formula & space group & system & method & remark & result & lab value \\
\hline
C2 Si1 W1 & R3m, rhombohedral & nitrogen at the carbon position (N_C) (4-fold site), 1/14 substitution & r2SCAN & - & near-Fermi-level density of states (DOS, window half-width ≈ 0.4 eV) 0.351 states/eV per atom & - \\
scheelite-type zirconium silicate & - & - & PBEsol & - & average volume per atom 9.8 Å³ per atom & volume = 10.09 Å³/atom (diffraction) \\
Cd1 O3 Zn2 & P3m1, trigonal & neutral cadmium vacancy (V_Cd), 24 atoms per supercell & PBE & - & calculated widest gap in the density of states around EF 0.350 eV; calculated HOMO-LUMO energy gap ΔEHL 0.000 eV & - \\
ordered Sn0.5Ge0.5N(010) & Ima2, orthorhombic & 3.9 Å thick layer & PBE & - & conduction band minimum below the vacuum level 3.93 eV & - \\
Pb6S5Se & P-3m1 & - & PET-OMat-S (machine-learned potential) & - & heat of formation -0.55 eV per atom & - \\
Pd1 Ru1 Si4 & R-3m, rhombohedral & germanium at the silicon position (Ge_Si) (10-fold site), 1/16 substitution & PBE & - & substitutional energy 0.41 eV & - \\
Bi1 S3 Sb1 & - & 2D sheet & HSE06@PBE & - & ionisation energy 6.29 eV & - \\
ordered In0.625Ga0.125Al0.25As & Pm, monoclinic & - & PBE & doubtful: the gap is so narrow that the bands may be crossed or inverted & calculated energy band gap 0.14 eV & - \\
hexagonal-diamond Ge & P63/mmc & - & r2SCAN & doubtful: the gap is so narrow that the bands may be crossed or inverted & calculated direct gap Eg,dir 0.050 eV & - \\
Ba1 Nb1 O6 Pb1 Zr1 & I4/mmm, tetragonal & - & r2SCAN & doubtful: it includes the strain energy of another functional's geometry & heat of formation -2.85 eV per atom & - \\
Zr2HfSiO8 & Cmmm & V substituting for Hf, 1 in 4 & PBE & - & a-axis lattice constant 6.670 Å; b-axis lattice constant 6.642 Å; unit-cell parameter c 6.231 Å; mean distance between the dopant and its 6 nearest neighbours 2.000 Å; relative change in volume per atom -1.386 % & - \\
ceria (CeO2) & - & (111) face, 9.3 Å thick layer & PW91 & doubtful: it includes the strain energy of another functional's geometry & surface energy 0.61 J m-2 & CeO2 (Fm-3m): mean surface energy = 0.86 J/m² (surface enthalpy, hydrated surface, averaged over facets, calorimetry on nanoparticles) \\
In4As3Sb & Amm2 & - & PBE & - & calculated HOMO-LUMO energy gap ΔEHL 0.000 eV & - \\
Cl1 K1 O4(001) & Pnma, orthorhombic & 3.6 Å thick layer & PBEsol & - & calculated energy band gap 5.64 eV & bulk Cl1 K1 O4 (Pnma): band gap = 6.0 eV (approximate value) \\
ordered In0.75Ga0.25P0.75As0.25 & R3m, rhombohedral & neutral phosphorus vacancy (V_P) (next to 4 In), 32-site supercell, all Δμ = 0 relative to the elemental phases & PBEsol & - & formation energy 2.23 eV & - \\
Nb2MoWS4Se4 & Pm & - & GFN1-xTB (tight binding) & - & near-Fermi-level density of states (DOS, window half-width ≈ 0.4 eV) 0.619 states/eV per atom; excess enthalpy over a mechanical mixture of Pm NbWS2Se2 and Pm NbMoS2Se2 10.15 meV/atom & - \\